Computed values

At the r2SCAN+SOC level, Sc₂InSe(112̄0) (P6₃/mmc) (9.1 Å film) shows a calculated electronic band gap of 0.0 eV. At the DFT (r2SCAN) level, CaSc₂Pt₃ (P4/mmm) shows a density of states within about 0.2 eV of the Fermi energy of 0.523 states/eV per atom. According to PET-OMat-S+D3(BJ) (machine-learned potential), Hf₂SnS₅Se (Cm) has a K0 of 37 GPa. According to hybrid DFT (HSE06), a film with its surfaces parallel to the (101̄0) planes of Hf₂AlB₆ (about 9 Å thick ({11-20} on the underlying hexagonal axes), with Zr for the outermost Hf) has a work function Φ of 4.0 eV. At the hybrid DFT (HSE06) level, LaScO3 (P-6m2) shows a calculated min. direct gap of 3.353 eV and a mh* (harmonic average over directions) of 1.481 m0. As measured, LaScO3 (Pnma) has a band gap of 6.0 eV (onset of optical conductivity). According to HSEsol, Pd8Si2P (C2/m) has a density of states within about 0.4 eV of the Fermi energy of 0.254 states/eV per atom. At the hybrid DFT (HSE06) level, Ta₄AuC₃ (P6₃/mmc) shows a density of states within about 0.4 eV of the Fermi energy of 0.325 states/eV per atom. According to hybrid DFT (HSE06), SrCa₄Mg(101) (P4/mmm) (11.6 Å film) has a work function Φ of 2.8 eV. At the DFT (r2SCAN) level, the Ge_Au[0] defect in CaAuZn₂Ge (I4mm) (25-atom cell, from the pure elements) shows an E_form of 0.5 eV. At the DFT (LDA) level, KAuH₃ (I4/mmm) shows a calculated widest band gap in the vicinity of the Fermi level of 0.945 eV and a calculated occupied-unoccupied gap of 0.945 eV. At the DFT (r2SCAN) level, Au₂Ag₃ (R3̄m) shows a formation energy per atom of 0.0 eV per atom. According to BEEF-vdW, B₂NP(100) (P4̄m2) (13.0 Å film) has an ionization potential of 5.3 eV.